First-principles data

Crystal & Space group & observed & Theory & Mean atomic volume [Å3/atom] \\
\hline
CaLaPd2 & Pmc21 & - & DFT (r2SCAN) & 24 \\
Ba$_2$LaC$_{10}$O$_3$ & Pmm2 & - & DFT (r2SCAN) & 14 \\
Cs$_2$LiAgTe$_2$ & P$\bar{4}$m2 & - & HSE06+D3 & 32 \\
LaY$_5$HgN$_6$ & P4/nmm & - & DFT (r2SCAN) & 16 \\
CuZnTaTe4 & I222 & - & r2SCAN+rVV10 & 30 \\
TcSi$_{15}$N$_{32}$ & R$\bar{3}$ & - & PBE0 & 7 \\
MgCdAs4 & F222 & - & DFT (r2SCAN) & 25 \\
RbNaSr$_2$Ir$_6$Si$_6$ & P4mm & - & r2SCAN+rVV10 & 20 \\
Mo$_2$GaB$_2$ & Pmmn & - & DFT (r2SCAN) & 11 \\
half-Heusler LiInSn & - & volume 24.80 Å³/atom (diffraction) & DFT (r2SCAN) & 25 \\
TaWCN & Pmm2 & - & DFT-PBEsol & 10 \\
Ra$_2$InSb$_2$F & P4$_2$/mcm & - & r2SCAN+rVV10 & 34 \\